First-principles data

| compound | symmetry | case | functional | result | expt. |
|---|---|---|---|---|---|
| monoclinic gallium sesquioxide | - | - | PBEsol | cell volume per atom 10.6 A^3/atom | volume = 10.44 Å³/atom (273 K, diffraction) |
| tetragonal LaRu$_2$P$_2$ | I4/mmm, No. 139 | (101) facet, 11.3 Å thick layer | PBE+rVV10L | D(E) averaged from about 0.2 eV below to about 0.2 eV above E$_F$ 0.710 states/eV per atom | - |
| tetragonal K$_2$MgCl$_4$ | I4/mmm, No. 139 | (100) facet, 7.4 Å thick layer | SevenNet-0 (machine-learned potential) | γ$_{surf}$ 0.20 J/m² | - |
| trigonal ordered ZnS$_{0.5}$Se$_{0.5}$ | P3m1, No. 156 | (11$\bar{2}$0) facet, 9.9 Å thick layer | HSE06@PBE | computed E$_g$ (direct) 3.120 eV | - |